MoTe₂, ultrathin sheet by r2SCAN → E_vac − EF 4.64 eV
rhombohedral ordered Sn₀.₃₇₅Si₀.₁₂₅Ge₀.₅ [R3, rhombohedral], (0001) in-plane biaxial strain of +2% by r2SCAN → out-of-plane strain normal to (0001) -1.347 %
GeSe [P63mc], at 2 GPa by r2SCAN → volume 27.1 Å^3/atom [observed: GeSe (Pnma) at ambient pressure: volume = 22.57 Å³/atom (diffraction)]
triclinic Fe₄GeO₈ [P1̄, triclinic] by PBE+U → ΔHf -1.75 eV atom⁻¹
tetragonal HfN₂Ta [P4/mmm, tetragonal] by WC → average band velocity magnitude at EF 10.38 10⁵ m/s
monoclinic Cd₄HgS₆Zn [Cm, monoclinic] by PBE → electron effective mass 0.10 mₑ
monoclinic CdHgTe₃Zn [Cm, monoclinic], Cm-type order, 57% pairs of dissimilar atoms by BLYP (remark: doubtful: it includes the strain energy of another functional's geometry) → energy relative to the Cm ordering with 71% unlike pairs -0.393 meV atom⁻¹
orthorhombic ordered Mo₀.₇₅W₀.₂₅S₂ [Imm2, orthorhombic] by PET-OMat-S+D3(BJ) (machine-learned potential) → modulus of rigidity (Hill average) 37.01 GPa, aggregate Young's modulus Y (VRH) 92.15 GPa, isotropic Poisson ratio (VRH) 0.245
wurtzite GaP, (0001) in-plane biaxial strain of +3% by GW (G₀W₀@PBE) → calculated energy gap 1.28 eV [observed: GaP (P63mc): band gap = 2.19 eV (nanostructure, film, 10 K, photoluminescence excitation)]
MoRuN2 [P63/mmc] by MACE-MPA-0 (machine-learned potential) → volume 9.9 Å^3/atom
rhombohedral ordered Cd₀.₅Hg₀.₅Te [R3m, rhombohedral], +3% axial strain in the [0001] direction by rVV10 → calculated energy gap 0.00 eV
B2 CaCd [Pm3̄m, cubic] by PBE → density 4.459 g cm⁻³, nearest-neighbor distance averaged over all atoms 3.329 Å, length of lattice vector a 3.844 Å, mean distance between the calcium site and the 8 closest atoms 3.329 Å [observed: a = 3.83 Å (bcc)]
tetragonal GeNb₂SiV₂ [P4mm, tetragonal] by PW91 → calculated energy gap 0.00 eV
CuSe2O5 [C2/c] by rev-vdW-DF2 (remark: not the ground state) → maximum spin magnetic moment on a single atom 0.570 μ_B [observed: ordered moment = 0.52 μB (monoclinic, single crystal, for Cu, 6 K, single-crystal neutron diffraction)]
hexagonal MnP [P6₃/mmc, hexagonal] by PBE (remark: not the ground state) → total magnetic moment per atom 0.66 μB per atom [observed: MnP (Pnma): saturation moment per atom = 0.65 μB (saturation moment per Mn atom)]
Ga₃S₂Te, ultrathin sheet, +3% in-plane uniaxial strain perpendicular to the shortest lattice vector, other dimensions fixed by HSE06@PBE → calculated energy gap 2.14 eV
tetragonal ordered Mg₀.₅Zn₀.₅Te [P4̄m2, tetragonal] by LDA (remark: doubtful) → lowest zone-center optical phonon frequency (negative if imaginary) 65.38 cm-1
α-quartz O₂Si, (0001) in-plane biaxial strain of +1% by r²SCAN+D3(BJ)-ATM (remark: without LO-TO splitting) → ω_max(Γ) 1162 cm-1 [observed: unstrained O2Si (P3221): highest zone-centre phonon = 1157 cm⁻¹ (1.5 K, infrared reflectivity fit)]
SnSiO4 [Pmma], at 1.5 GPa by r2SCAN (remark: doubtful) → mh* (harmonic average over directions) 1.616 mₑ
Sr2FeBiO6 [I4/mmm] by PBE+U → volume 13.9 Å^3/atom
tetragonal Al₂CoRh [P4/mmm, tetragonal] by SevenNet-0 (machine-learned potential) → single-crystal elastic constant C44 74.89 GPa, isotropic Poisson ratio (VRH) 0.372, polycrystalline longitudinal elastic wave velocity vl 6.035 km/s, polycrystalline transverse sound velocity 2.724 km/s, θD from the mean sound velocity 392.3 K
monoclinic Al₂Ga₂O₈Si [C2/m, monoclinic], -0.8% axial strain in the [100] direction by PBEsol → mh* (harmonic average over directions) 3.193 mₑ, total energy per atom referenced to zero strain 0.405 meV atom⁻¹, uniaxial stress (+ tensile, − compressive) -1.276 GPa
C15 CaPd₂ by RPBE → N(E) within ~0.2 eV of EF 0.554 states/eV per atom
PbSi2CGe2 [P3m1], on the lattice of SnSi2CGe2 by PBEsol → nearest-neighbor distance averaged over all atoms 2.209 Å, mean distance between the lead site and the 4 closest atoms 2.613 Å